First-principles data

the (1 0 0) tetragonal GeO₂ surface (d_slab = 4.4 Å) was studied in DFT (LDA), where its calculated lowest direct bandgap equals 2.682 eV. In the lab, bulk GeO2 (rutile, P42/mnm) shows a band gap of 4.68 eV (10 K, optical absorption). the (1 1 0) ZrCrRu₂ surface (P4/mmm, No. 123) (d_slab = 6.7 Å) was studied in RPBE (remark: doubtful: it includes the strain energy of another functional's geometry), where its specific surface energy equals 1.95 J m⁻². Within DFT (LDA), the (1 1 0) chalcopyrite ZnSnSb₂ surface (d_slab = 4.4 Å) is found to have a calculated VBM–CBM gap of 0.43 eV. Experiment gives bulk ZnSnSb2 (chalcopyrite, I-42d) a band gap of 0.4 eV (298 K). Sr₂TiSnO₆ (P4/mmm, No. 123) was studied in DFT-PBEsol, where its formation energy per atom equals -2.77 eV per atom. ordered Zr₁.₅Hf₀.₅CrN₃ (P-62m, No. 189) was studied in MACE-MPA-0 (machine-learned potential), where its volume equals 11.0 Å³ per atom. ordered In₀.₈Ga₀.₂P₀.₆Sb₀.₄ (R3m, No. 160) was studied in DFT-PBEsol, where its frequency of the lowest Γ-point optical mode (negative values denote imaginary frequencies) equals 26.01 1/cm. A neutral missing Ti atom (site 2 of 2) in Ti₆ZnSn (P-6m2, No. 187) (24-atom supercell, referenced to the pure elements) was studied in revPBE (remark: doubtful: it includes the strain energy of another functional's geometry), where its ΔE_f equals 1.63 eV. In on the Cd site (site 3 of 6) in Cd₆Se₅Te (P3m1, No. 156) (1 out of 18) was studied in DFT (LDA) (remark: doubtful: the moment doesn't fit the electron count, so bands are partly filled on this k-mesh), where its total spin moment per cell equals 0.532 μB and its largest atomic spin magnetic moment equals 0.169 μB.